First-principles data

With OFR2, we obtain for chalcopyrite CdGeAs2 (I-42d) a shear modulus of a randomly oriented polycrystal of 30.0 GPa, an E_iso of 77.6 GPa, a polycrystalline Poisson's ratio ν of 0.296, an elastic stiffness c11 of 93.2 GPa, an elastic stiffness c12 of 49.7 GPa and an elastic stiffness c13 of 50.8 GPa. Measurements on it find a shear modulus of 28 GPa, a Young's modulus of 74 GPa, a Poisson's ratio of 0.315, a C11 of 98 GPa (single crystal), a C12 of 60.5 GPa (single crystal) and a C13 of 59.6 GPa (single crystal). Calculations on Ni2SiO4 spinel with HSE06+D3 (remark: D3 may have made this false) yield a cell parameter a of 8.007 Å. In experiments on it, a = 8.045 Å (293 K, diffraction). With PBE, we obtain for Ba2In2Se5 (Pbca) an enthalpy of formation of -1.3 eV per atom. With r2SCAN0, we obtain for SiP2O7 (Pa-3) a calculated bandgap of 9.3 eV. With rVV10, we obtain for cubic KNbO3 an elastic stiffness c33 of 383 GPa, an elastic stiffness c44 of 91.5 GPa and an elastic stiffness c66 of 91.5 GPa. As measured, KNbO3 (Pm-3m) has a C44 of 90 GPa (cubic, high-temperature cubic phase). Calculations on EuCdGeS4 (Ama2) with LDA yield a cell parameter a of 9.911 Å, a b lattice parameter of 9.779 Å and a c lattice constant of 6.332 Å. With r2SCAN+D4, we obtain for orthorhombic ZnSiN2 a cell parameter a of 5.220 Å, a b lattice parameter of 6.235 Å and a c lattice constant of 5.008 Å. In the lab, it shows a = 5.246, b = 6.28, c = 5.022 Å (powder XRD, on the paper's own axes). Calculations on 1T-ZrS2 with r2SCAN0 yield an optical permittivity ε_opt of 6.29. Experiment gives it an electronic permittivity of 9.23 (in the basal plane, infrared reflectivity). Calculations on Nd2Te3 (Pnma) with HSEsol yield an enthalpy of formation of -1.7 eV per atom. Measurements on Nd2Te3 (phase not stated) find a formation enthalpy of -1.65 eV/atom (298 K). With r2SCAN+rVV10, we obtain for SrCd2Sb2 (P-3m1) an enthalpy of formation of -0.6 eV per atom. Calculations on ZnCr2O4 (Fd-3m) with r2SCAN+U yield a shear modulus of a randomly oriented polycrystal of 78.7 GPa, an E_iso of 209 GPa, a polycrystalline Poisson's ratio ν of 0.325, an elastic stiffness c11 of 280 GPa, an elastic stiffness c12 of 158 GPa and an elastic stiffness c13 of 158 GPa. Calculations on BaMn2P2 (I4/mmm) with revPBE yield an enthalpy of formation of -0.8 eV per atom. With optB86b-vdW, we obtain for cubic BAs (F-43m) a cell parameter a of 4.794 Å. Measurements on it find a = 4.777 Å. With vdW-DF-cx, we obtain for wittichenite BiCu3S3 (remark: it relaxed far from the starting structure) an enthalpy of formation of -0.2 eV per atom. In experiments on it, the formation enthalpy is -209.9 kJ/mol (298 K, EMF). Calculations on Cr2(SO4)3 (R-3) with BEEF-vdW yield a mean atomic volume of 13 Å³/atom. Measurements on it find a volume of 12.30 Å³/atom (diffraction). Calculations on chalcopyrite CdGeP2 (I-42d) with r2SCAN yield a mean atomic volume of 22 Å³/atom. Measurements on it find a volume of 22.15 Å³/atom (diffraction). With r2SCAN, we obtain for Cs2AgBiBr6 (Fm-3m) an energy of cohesion of 2.75 eV per atom. Calculations on delta-Er2S3 with PBE yield a cell parameter a of 10.112 Å, a c lattice constant of 17.551 Å and a lattice parameter β of 98.62 °. With HSE06, we obtain for CeMoO4Cl (Pc) (on the r2SCAN+U structure) a calculated bandgap of 2.7 eV. With vdW-DF-cx, we obtain for spinel MnFe2O4 an elastic stiffness c33 of 203 GPa, an elastic stiffness c44 of 63.4 GPa and an elastic stiffness c66 of 63.4 GPa. Calculations on zircon GdVO4 with PBE0 yield a shear modulus of a randomly oriented polycrystal of 49.4 GPa, an E_iso of 132 GPa, a polycrystalline Poisson's ratio ν of 0.333, an elastic stiffness c11 of 233 GPa, an elastic stiffness c12 of 42.7 GPa and an elastic stiffness c13 of 85.1 GPa. Calculations on Ni31Si12 (P321) with HSEsol yield a spin magnetic moment μS on the nickel atom of 0.00 μB. With HSE06, we obtain for Bi6Cu3S10I (Pnma) (using the r²SCAN-relaxed structure) a calculated direct band gap of 1.37 eV. Calculations on BaMn2Sb2 (I4/mmm) with PBE+U yield a calculated direct band gap of 0.59 eV. Experiment gives it a band gap of 0.41 eV (tetragonal ThCr2Si2-type, four-probe electrical resistivity).